First-principles data

Task: estimate the HSE06 hybrid DFT result for CaLa7Ta8O8N16 [P1].
Answer: volume 13.1 Å³/atom

Q: What does r2SCAN meta-GGA give for Zr48IrSi15 [P1]?
A: The volume is 20.7 Å³/atom.

Task: estimate the r2SCAN meta-GGA result for Ti3Ta3N [Fd-3m].
Answer: volume 15.7 Å³/atom

Task: estimate the r²SCANh result for BiSc15Mo8O48 [Fmm2].
Answer: volume 11.8 Å³/atom

Task: estimate the r²SCAN+U result for Sr7BiW16O48 [P1].
Answer: volume 14.3 Å³/atom

As measured, CrB2 (P6/mmm) has a volume of 7.82 Å³/atom (diffraction).
Task: estimate the r2SCAN meta-GGA result for CrB2 [Immm] (no spin).
Answer: volume 7.4 Å³/atom

Q: What does r2SCAN meta-GGA give for CaCuF5 [C2/c]?
A: The volume is 13.8 Å³/atom.

Task: estimate the HSE06 hybrid DFT result for Y7Cu2Te2 [Imm2].
Answer: volume 27.4 Å³/atom

Q: What does r²SCAN+rVV10 give for AgAuTeSe3 [P2_1/m]?
A: The volume is 24.9 Å³/atom.

Task: estimate the r²SCAN+rVV10 result for In16As15P [I-43m].
Answer: volume 27.9 Å³/atom

Q: What does r2SCAN meta-GGA give for Zr2TiRh3 [P4/mmm]?
A: The volume is 16.6 Å³/atom.

Task: estimate the HSE06 hybrid DFT result for Ag2CdSiO4 [I-4].
Answer: volume 13.5 Å³/atom

Q: What does r2SCAN meta-GGA give for Sr2NbO3N [Cmcm]?
A: The volume is 14.8 Å³/atom.

Q: What does r2SCAN meta-GGA give for V3WAl2C2 [P3m1]?
A: The volume is 12.2 Å³/atom.

Task: estimate the r2SCAN meta-GGA result for NbPt2Zn [I4/mmm].
Answer: volume 15.4 Å³/atom

Task: estimate the r2SCAN meta-GGA result for Cu2HgSiTeS3 [Cm].
Answer: volume 21.3 Å³/atom

Q: What does r2SCAN meta-GGA give for BaSm2O4 [Pnma]?
A: The volume is 16.6 Å³/atom.

Q: What does r2SCAN meta-GGA give for α-BaZr(PO4)2 [C2/m]?
A: The volume is 15.0 Å³/atom.

Task: estimate the r²SCAN+rVV10 result for ErBiTe3 [R3m].
Answer: volume 34.2 Å³/atom

Q: What does HSE06 hybrid DFT give for ZnMnGeO4 [Pnma]?
A: The volume is 11.8 Å³/atom.

Q: What does HSE06 hybrid DFT give for Cu2BeGeS4 [I-4]?
A: The volume is 17.3 Å³/atom.

Q: What does r2SCAN meta-GGA give for Sc30C40Cl [C2] (non-spin-polarized)?
A: The volume is 12.4 Å³/atom.

Task: estimate the r²SCAN+rVV10 result for Tl2Cu2ZrTe4 [C2/m].
Answer: volume 27.4 Å³/atom

Q: What does r²SCAN+rVV10 give for LiLa3Ga10 [Pmmm]?
A: The volume is 20.7 Å³/atom.

Q: What does r2SCAN meta-GGA give for Ta4Tc [R-3m]?
A: The volume is 17.1 Å³/atom.

Task: estimate the r2SCAN meta-GGA result for Ni28Si42O [P1] (no spin).
Answer: volume 12.8 Å³/atom

Task: estimate the r²SCAN+rVV10 result for AgZn2AlSe4 [I-4].
Answer: volume 23.4 Å³/atom

Task: estimate the r²SCAN+rVV10 result for IrGa15Si8Te8 [C2].
Answer: volume 25.2 Å³/atom

Task: estimate the r²SCAN+U result for Sr7W16SbO48 [P1].
Answer: volume 14.4 Å³/atom

Task: estimate the r2SCAN meta-GGA result for LaIr2Zn2 [P4/mmm].
Answer: volume 18.9 Å³/atom

Q: What does r²SCANh give for In8Ga16Al7SbO48 [C2]?
A: The volume is 11.2 Å³/atom.

Q: What does r²SCAN+U+rVV10 give for Ba16CdMn7I48 [P-1]?
A: The volume is 40.0 Å³/atom.